## YNiC2 [Amm2]
r²SCAN+rVV10 results
lattice parameter a: 3.594 Å
lattice parameter b: 4.477 Å
c lattice constant: 5.969 Å
experimental value: a = 3.573, b = 4.508, c = 6.035 Å (orthorhombic CeNiC2-type, Amm2 setting, powder XRD, on the paper's own axes)

## tetragonal Th₃Si₂ (thorium silicide) [No. 127]
PBE results
lattice parameter a: 7.846 Å
c lattice constant: 4.165 Å
experimental value: a = 7.835, c = 4.154 Å (tetragonal)

## L21 GeRu₂V
r²SCAN+D4 results
lattice parameter a: 5.970 Å

## CdCl2-type Cl₂Ni
LDA results
lattice parameter a: 3.371 Å
c lattice constant: 16.302 Å
experimental value: a = 3.48 Å

## cubic CaB₆ (calcium boride) [No. 221]
PBEsol results
lattice parameter a: 4.126 Å
experimental value: a = 4.144 Å (CaB6 type)

## cubic I₄Si [No. 205]
r²SCAN+rVV10 results
lattice parameter a: 11.850 Å
experimental value: a = 12.01 Å (cubic)

## cubic double perovskite AlNbO₆Sr₂
r²SCAN+D3 results
lattice parameter a: 7.764 Å
experimental value: a = 7.779 Å (295 K, X-ray powder diffraction)

## orthorhombic LiNiO₄P [No. 62]
vdW-DF-cx results
lattice parameter a: 9.969 Å
lattice parameter b: 5.840 Å
c lattice constant: 4.684 Å
experimental value: a = 10.02 Å (olivine, orthorhombic Pnma, Pnma setting, on the paper's own axes)

## orthorhombic SrSn₂Se₄ (strontium tin selenide) [No. 43]
PBEsol results
remark: it relaxed far from the starting structure
lattice parameter a: 20.862 Å
lattice parameter b: 21.022 Å
c lattice constant: 14.794 Å
experimental value: a = 21.892, b = 21.893, c = 13.547 Å (293 K, diffraction, on the paper's own axes)

## inverse spinel Fe₃O₄
LAK results
lattice parameter a: 8.451 Å
experimental value: a = 8.39 Å

## tetragonal Cs₅P₅Se₁₂ [No. 81]
HSE06 results
lattice parameter a: 14.253 Å
c lattice constant: 7.769 Å
experimental value: a = 13.968, c = 7.546 Å (292 K, diffraction)

## orthorhombic Fe₄O₅ (iron oxide) [No. 63]
HSEsol results
lattice parameter a: 2.831 Å
lattice parameter b: 9.766 Å
c lattice constant: 12.462 Å
experimental value: a = 2.896, b = 9.822, c = 12.581 Å (diffraction, on the paper's own axes)